r²SCAN predicts that ScSn (I41/amd) has an energy of formation of -0.65 eV per atom.

r2SCAN+rVV10 gives NiBi6Br (C2/m) (spin-paired calculation) an energy of formation of -0.09 eV per atom.

r²SCAN gives RbBaTeCl (R3m) an energy of formation of -2.08 eV per atom.

r2SCAN+rVV10 predicts that NaBeF3 (R-3c) has an energy of formation of -3.27 eV per atom.

r²SCAN predicts that ScB2C (R-3m) has an energy of formation of -0.50 eV per atom.

r²SCAN gives RhPdBe2 (Fm-3m) an energy of formation of -0.65 eV per atom.

r²SCAN gives Li2SnGeF6 (R3m) an energy of formation of -2.64 eV per atom.

HSE gives InAlSiO4 (P63) an energy of formation of -2.51 eV per atom.

r2SCAN+rVV10 predicts that Li2BC (P-6m2) has an energy of formation of -0.32 eV per atom.

r²SCAN gives MgCuGe (P4/nmm) an energy of formation of -0.19 eV per atom.

r²SCAN gives pyrite-type osmium disulfide an energy of formation of -0.50 eV per atom. In the lab, it shows a formation enthalpy of -147 kJ/mol.

r²SCAN predicts that Sr2SiS4 (P21) has an energy of formation of -1.82 eV per atom.

r²SCAN predicts that HoNiB4 (Pbam) has an energy of formation of -0.59 eV per atom.

GGA-PBE predicts that LiRuGaAl (F-43m) has an energy of formation of -0.40 eV per atom.

r²SCAN predicts that PrMgCu2 (P63/mmc) has an energy of formation of -0.15 eV per atom.

HSE predicts that CaCl2 (calcium chloride) (P42/mnm) has an energy of formation of -2.58 eV per atom. As measured, CaCl2 (hydrophilite, Pnnm) has a formation enthalpy of -795.8 kJ/mol (298.15 K).

r²SCAN gives ScHO (P21/c) an energy of formation of -2.36 eV per atom.

r2SCAN+rVV10 predicts that SrMnSn (P4/nmm) has an energy of formation of -0.55 eV per atom.

r2SCAN+rVV10 gives BaNb2WSe6 (P-6) an energy of formation of -1.20 eV per atom.

r2SCAN+rVV10 predicts that Mg2ZnBN3 (P63/mmc) has an energy of formation of -0.88 eV per atom.

r²SCAN gives RuPdAl2 (P4/mmm) an energy of formation of -0.90 eV per atom.

r²SCAN gives Pd3Sb (I4/mmm) an energy of formation of -0.37 eV per atom.

r2SCAN+rVV10 gives ZrGe2 (Cmcm) an energy of formation of -0.66 eV per atom.

GGA-PBE gives BaZnP (P63/mmc) an energy of formation of -0.71 eV per atom.